How well do first-principles methods describe Zr2Co21B6 (Fm-3m)?

Volume
- calculated, PBE: 10.16 Å³/atom
- calculated, SevenNet-0 (machine-learned potential): 10.22 Å³/atom
- calculated, r²SCAN: 10.1 Å³/atom
- measured: 10.26 Å³/atom (diffraction)

Lattice constant a
- calculated, PBE: 10.56 Å
- measured: 10.582 Å (Cr23C6 type (tau))
- measured: 10.597 Å (Cr23C6 type (tau))